Calculated properties

the gallium germanide Ga5Ge3 (C2/m) was studied in r²SCAN, where its atomic volume equals 20.9 Å³/atom.

Ag2OF (Cmme) was studied in r²SCAN, where its atomic volume equals 14.2 Å³/atom.

Within HSE06+D3, wurtzite CdTe (P63mc) is found to have an atomic volume of 33.5 Å³/atom. In experiments on CdTe (F-43m), the volume is 34.01 Å³/atom (diffraction).

Within HSE, the magnesium beryllium oxide MgBe3O4 (Pmn21) is found to have an atomic volume of 7.9 Å³/atom.

Co2SiPN4 (I-4) was studied in r²SCAN, where its atomic volume equals 9.8 Å³/atom.

Fe4OTe5 (Pmc21) was studied in r²SCAN, where its atomic volume equals 29.4 Å³/atom.

Within r2SCAN+rVV10, the bismuth iridium oxide BiIrO3 (Pn-3) is found to have an atomic volume of 13.0 Å³/atom.

the barium phosphide Ba3P4 (Fdd2) was studied in r²SCAN, where its atomic volume equals 30.4 Å³/atom. When it is measured, the volume is 29.74 Å³/atom (diffraction).